Experimentally, C10H8BCl2N2 (P-1) has a = 6.899, b = 8.749, c = 9.278 Å (100 K, X-ray diffraction, on the paper's own axes). rVV10 gives C10H8BCl2N2 (space group P-1) a lattice constant a of 6.875 Å, a lattice constant b of 8.618 Å, a lattice constant c of 9.241 Å, a density of 1.586 g/cm³ and a mean distance to the nearest neighbour of 1.229 Å.

PBEsol gives Ag3 Au4 In3 Sn2 (space group R3m) a lattice constant a of 4.629 Å, a lattice constant c of 43.31 Å, a density of 10.50 g/cm³ and a mean distance to the nearest neighbour of 2.743 Å.

HSE06 predicts that C1 Ge1 (space group P3m1) (P = 4 GPa) has a lattice constant a of 3.202 Å, a lattice constant c of 36.67 Å, a density of 6.045 g/cm³, a mean distance to the nearest neighbour of 1.961 Å, a shortest distance from Ge to its first shell of neighbours of 1.960 Å and a longest distance from Ge to its first shell of neighbours of 1.970 Å.

PBEsol gives Fe3 V1 Zr2 (space group R-3m) (all spins aligned parallel) a lattice constant a of 5.052 Å, a lattice constant c of 11.38 Å, a density of 7.939 g/cm³ and a mean distance to the nearest neighbour of 2.519 Å.

r2SCAN gives C4 Cr1 Ti1 V2 (space group R3m) a lattice constant a of 2.945 Å, a lattice constant c of 28.92 Å, a density of 5.728 g/cm³, a mean distance to the nearest neighbour of 2.071 Å, a shortest distance from Ti to its first shell of neighbours of 2.125 Å and a longest distance from Ti to its first shell of neighbours of 2.132 Å.

When MnPd (P4/mmm) is measured, a = 2.877, c = 3.585 Å (diffraction). PBEsol gives MnPd (space group P4/mmm) (remark: not the ground state; doubtful) a lattice constant a of 2.902 Å, a lattice constant c of 3.424 Å and a longest distance from Mn to its first shell of neighbours of 2.902 Å.

Measurements on PdCoO2 (R-3m) find a = 2.83, c = 17.743 Å (delafossite). r2SCAN gives delafossite PdCoO2 a lattice constant a of 2.825 Å, a lattice constant c of 17.75 Å, a density of 8.009 g/cm³, a mean distance to the nearest neighbour of 1.919 Å, a shortest distance from Pd to its first shell of neighbours of 2.000 Å and a longest distance from Pd to its first shell of neighbours of 2.000 Å.

HSE06 predicts that Rb2KNb3O9 (space group P3m1) has a lattice constant a of 5.733 Å, a lattice constant c of 7.065 Å, a density of 5.224 g/cm³, a mean distance to the nearest neighbour of 2.051 Å, a shortest distance from Nb to its first shell of neighbours of 1.864 Å and a longest distance from Nb to its first shell of neighbours of 1.868 Å.